Computed values

crystal	symmetry	case	functional	remark	result	experiment
orthorhombic C₂N₂	Pbca	-	HSE06+D3	-	lattice constant b 7.178 Å; lattice constant c 6.344 Å; density 1.243 g/cm³; mean distance to the nearest neighbour 1.153 Å; shortest distance from C to its first shell of neighbours 1.153 Å; longest distance from C to its first shell of neighbours 1.153 Å	-
In2Te	C2/m	-	PBEsol	-	lattice constant b 4.367 Å; lattice constant c 6.502 Å; density 6.707 g/cm³; mean distance to the nearest neighbour 3.057 Å; β of the conventional cell 108.2 °	In2Te (phase not stated): density = 6.47 g/cm³
monoclinic Ag₃SiF₇	Cm	under biaxial strain of +4.5% in the (100) plane	PBEsol	-	lattice constant b 7.397 Å; mean distance to the nearest neighbour 1.882 Å; shortest distance from F to its first shell of neighbours 1.677 Å; longest distance from F to its first shell of neighbours 2.269 Å	-
triclinic NS₂O	P1̄	-	r²SCAN+D3(BJ)	-	lattice constant b 7.754 Å; lattice constant c 10.27 Å; density 2.123 g/cm³; mean distance to the nearest neighbour 1.535 Å	-
orthorhombic Ir₃WO₈	Immm	-	r2SCAN	doubtful	lattice constant b 6.394 Å	-
Fe₂AlB₂ MAB phase	-	-	r2SCAN	doubtful: two programs disagree under PBEsol	lattice constant b 10.94 Å	a = 2.923, b = 11.046, c = 2.875 Å (diffraction, on the paper's own axes)
monoclinic PtSeSO₈	Cm	under biaxial strain of +1.6% in the (010) plane	r²SCAN+D3(BJ)	doubtful	lattice constant b 6.537 Å	-
γ-TeO2	P212121	-	r2SCAN	-	lattice constant b 4.882 Å; lattice constant c 8.784 Å; density 5.575 g/cm³; mean distance to the nearest neighbour 1.875 Å	b = 4.881 Å (single crystal, 296 K, single-crystal X-ray diffraction, on the paper's own axes); TeO2 (α (paratellurite), P41212): density = 6 g/cm³ (single crystal)
triclinic LiS₈	P1̄	-	rVV10	doubtful: the cells may differ in a second way, such as a distortion that only some of them made, so their differences needn't come from the stated change	lattice constant b 6.441 Å; lattice constant c 6.542 Å	-
monoclinic AgSbO₂	C2/c	-	r2SCAN	doubtful: two programs disagree under PBEsol	lattice constant b 7.633 Å	-
orthorhombic AgBiSF₂	Cmcm	-	r2SCAN	doubtful: two programs disagree under PBEsol	lattice constant b 14.04 Å	-
monoclinic NaTaOCl₄	C2	under biaxial strain of -2.4% in the (100) plane	rVV10	-	lattice constant b 3.787 Å; lattice constant c 6.705 Å; density 3.935 g/cm³; mean distance to the nearest neighbour 2.345 Å; shortest distance from O to its first shell of neighbours 1.893 Å; longest distance from O to its first shell of neighbours 1.894 Å	-